DFT results

cotunnite (PbCl2) (space group Pnma) by MACE-MPA-0 (a learned potential that was trained on PBE), at its own relaxed structure and not DFT's => formation energy -1.15 eV/atom; vs measured: formation enthalpy = -359 kJ/mol (standard enthalpy quoted from a thermochemical table)
half-Heusler TiNiSn by HSE06, corrected for spin-orbit coupling => formation energy -0.58 eV/atom
SiI4 (space group Pa-3) by vdW-DF-cx => formation energy -0.32 eV/atom; vs measured: formation enthalpy = -189.5 kJ/mol (298 K)
zinc-blende BP by PBE => formation energy -0.43 eV/atom; vs measured: formation enthalpy = -27.6 kcal/mol (cubic, 298 K)
wakefieldite-(Nd) (NdVO4) by r2SCAN => formation energy -3.25 eV/atom
MoF5 (space group C2/m) by r2SCAN => formation energy -2.67 eV/atom; vs measured: formation enthalpy = -1385 kJ/mol
B2 TiRu by revTPSS => formation energy -0.76 eV/atom; vs measured: formation enthalpy = -154 kJ/mol (calorimetry)
hexagonal VSi2 by LAK => formation energy -0.36 eV/atom; vs measured: formation enthalpy = -122 kJ/mol (298 K, Knudsen effusion mass spectrometry)
K2CuNbS4 (space group Fddd) by vdW-DF3-opt2 => formation energy -1.11 eV/atom
NdN (space group Fm-3m) by LDA => formation energy -1.61 eV/atom; vs measured: formation enthalpy = -73 kcal/mol (NaCl type)
A15 V3Ge by LDA => formation energy -0.39 eV/atom; vs measured: formation enthalpy = -141.2 kJ/mol (cubic, 298 K)
double perovskite Ba2MgWO6 (space group Fm-3m) by PBE+D3 => formation energy -2.84 eV/atom
NaCl-type YbSe by HSE06+D3 => formation energy -2.30 eV/atom; vs measured: formation enthalpy = -443.9 kJ/mol (298 K, mean of second and third law, EuSe thermal functions used, Knudsen weight loss)
FeOCl (space group Pmmn) by rev-vdW-DF2 => formation energy -1.17 eV/atom; vs measured: formation enthalpy = -408.4 kJ/mol (rhombic, 298 K)
NbCo3 (space group P63mc) by vdW-DF2 => formation energy -0.10 eV/atom; vs measured: NbCo3 (phase not stated): formation enthalpy = -14.1 kcal/mol (298 K)
Ni3Sn4 (space group C2/m) by revPBE => formation energy -0.19 eV/atom; vs measured: formation enthalpy = -168 kJ/mol